We ran rev-vdW-DF2 on a 2D sheet of YOBr (lattice fixed to that of SbOBr) and found that its ionization energy is 7.4 eV. We ran DFT-PBEsol on trigonal TiW$_{3}$C$_{2}$N$_{2}$ [#156] (+1.6% uniaxial strain parallel to [1-100]) and found that its lattice constant a is 2.913 Å, its lattice constant c is 11.20 Å, its density is 13.29 g/cm³, its mean distance to the nearest neighbour is 2.157 Å, its shortest distance from W to its first shell of neighbours is 2.134 Å and its longest distance from W to its first shell of neighbours is 2.226 Å. We ran DFT-PBEsol on monoclinic ordered Ge$_{1.5}$Si$_{1.5}$N$_{4}$ [#6] (under biaxial strain of +1.5% in the (001) plane) (remark: doubtful) and found that its energy relative to the unstrained cell is 6.177 meV/atom. When LuAgV4O12 [P-1] (-0.5% biaxial strain in the (001) plane) is calculated with DFT-PBEsol, the energy relative to the unstrained cell is 0.188 meV/atom and the mean in-plane stress, positive in tension is -0.381 GPa. We ran LAK on rhombohedral Ti$_{4}$NbN$_{5}$ [#166] (+3% uniaxial strain parallel to [0001]) and found that its density of states within about 0.2 eV of the Fermi level is 0.391 states/eV per atom. When hexagonal MoP [#187] (under biaxial strain of +1.2% in the (0001) plane) is calculated with DFT-PBE, the lowest optical phonon at the zone centre (negative if imaginary) is 377.4 cm⁻¹. When ZrHfS4 [P-6m2] is calculated with DFT (LDA), the volume is 21 Å³ per atom. When tetragonal PbTiO$_{3}$ [#99] is calculated with PET-OMat-S+D3(BJ) (machine-learned potential), the volume is 13 Å³ per atom. As measured, PbTiO3 (P4mm) has a volume of 12.68 Å³/atom (298 K, diffraction). When trigonal Pd$_{6}$SiGe$_{2}$ [#143] (under biaxial strain of +1.6% in the (0001) plane) is calculated with MACE-MPA-0 (machine-learned potential), the volume is 15 Å³ per atom. When beta-MoSi$_{2}$ (under biaxial strain of +2% in the (0001) plane) is calculated with DFT-PBE, the lattice constant a is 4.710 Å, the lattice constant c is 6.538 Å, the density is 6.033 g/cm³, the mean distance to the nearest neighbour is 2.563 Å, the shortest distance from Si to its first shell of neighbours is 2.556 Å and the longest distance from Si to its first shell of neighbours is 2.743 Å. Measurements on unstrained MoSi2 (C40, hexagonal, P6222) find a density of 6.29 g/cm³ (X-ray). Measurements on unstrained MoSi2 (CrSi2 type, P6222) find a = 4.605, c = 6.56 Å (low-temperature phase). When tetragonal Ba$_{2}$TiSnO$_{6}$ [#123] is calculated with SevenNet-0 (machine-learned potential), the formation energy is -2.7 eV per atom. When ScNiO3 [P4mm] is calculated with MACE-MPA-0 (machine-learned potential) (remark: doubtful: it relaxed to a cell whose proportions differ from the given one's by over 8%), the lowest optical phonon at the zone centre (negative if imaginary) is -128.7 cm⁻¹. When monoclinic GeSiN$_{2}$O [#4] is calculated with GW (G₀W₀@PBE), the calculated band gap is 5.7 eV. When K3P [P63/mmc] (+1.8% shear strain between [1-100] and [0001]) is calculated with DFT-PBE (remark: doubtful: the gap is so narrow that the bands may be inverted), the electron effective mass is 0.11 electron masses. We ran DFT-PBE on CuAgNiGa [F-43m] and found that its volume is 14 Å³ per atom. When monoclinic CrI$_{2}$ [#4] (under biaxial strain of +3% in the (010) plane) is calculated with DFT-HSE06, the largest spin moment on one atom is 3.827 μB. Measurements on unstrained CrI2 (Cmc21) find an ordered moment of 2.95 μB (for Cr, 8 K, time-of-flight neutron powder diffraction).